First-principles data

Q: What does r²SCAN give for CaAl2SiO6 in P-1?
A: The enthalpy of formation is -3.29 eV atom⁻¹.
Measurements on CaAl2SiO6 (Ca-Al pyroxene, C2/c) find a formation enthalpy of -3299 kJ/mol (298.15 K).

Task: estimate the r2SCAN+U result for manganese chromium iodide (MnCrI$_{5}$) in C2/m.
Answer: largest atomic magnetic moment 4.60 μB, μ_0M_s 0.36 T and energy advantage of parallel spin alignment over the best alternative arrangement 1 meV per magnetic atom

Q: What does r²SCAN give for SrGeN$_{2}$ in P2$_{1}$/c?
A: The enthalpy of formation is -0.70 eV atom⁻¹.

Task: estimate the HSE result for Cd$_{5}$Mg$_{2}$Te$_{2}$Se$_{5}$ in Imm2.
Answer: theoretical E$_{gap}$ 1.70 eV

Task: estimate the r2SCAN+U+rVV10 result for thallium nickel chloride (TlNiCl$_{3}$) in Pnma.
Answer: V/N 22.9 A^3/atom

Task: estimate the r2SCAN+rVV10 result for thallium fluoride (Tl$_{2}$F$_{3}$) in P2$_{1}$/c.
Answer: total magnetic moment per atom 0.00 μB/atom

Q: What does GGA-PBE give for D019 Al$_{3}$Y in P6$_{3}$/mmc?
A: The enthalpy of formation is -0.44 eV atom⁻¹.
When it is measured, the formation enthalpy is -186 kJ/mol, or -0.481 eV per atom (give or take 0.019, at 298 K, by high-temperature Calvet calorimetry).

Task: estimate the HSE result for cesium barium neptunium oxide (CsBa$_{2}$NpO$_{6}$) in P2$_{1}$.
Answer: theoretical minimum direct band gap 3.13 eV

Task: estimate the PBE force theorem result for tantalum iron silicide (TaFeSi) in Pnma (transition: Néel).
Answer: Curie–Weiss temperature from the magnetic force theorem 102 K, energy width of the spin-wave dispersion within the force-theorem approach 180 meV and magnon speed v$_{m}$ (force theorem) 33.2 km/s

Q: What does r2SCAN linear response, mean field give for actinium nickel cobalt oxide (Ac$_{2}$NiCoO$_{6}$) in R$\bar{3}$ (transition: Curie)?
A: The linear-response mean-field estimate of the Curie point is 534 K.

Q: What does r²SCAN give for the Hf-Co-Bi compound Hf$_{6}$CoBi$_{2}$ in P$\bar{6}$2m?
A: The density is 13.45 g cm⁻³, the energy above the lowest-energy combination of other phases is -19 meV atom⁻¹, the cohesive energy of the solid is 5.54 eV atom⁻¹ and the D(E$_{F}$) is 0.55 per eV per atom.

Task: estimate the GGA-PBE result for Gd2CO in R-3m.
Answer: total magnetic moment per atom 3.50 μB/atom

Q: What does r2SCAN+U+rVV10 give for lithium vanadium chloride (LiV$_{2}$Cl$_{5}$) in C222$_{1}$?
A: The largest atomic magnetic moment is 2.42 μB, the μ_0M_s is 0.00 T and the energy advantage of parallel spin alignment over the best alternative arrangement is -133.6 meV per magnetic atom.

Q: What does GGA-PBEsol give for KO3 in I4/mcm?
A: The density is 2.19 g cm⁻³.

Task: estimate the r²SCAN result for Rb2NpO4 in I4/mmm.
Answer: V/N 18.6 A^3/atom

Task: estimate the rev-vdW-DF2 result for TlOH in R$\bar{3}$m.
Answer: enthalpy of formation -0.80 eV atom⁻¹
In experiments on TlOH (phase not stated), the formation enthalpy is -0.822 eV/atom (298 K).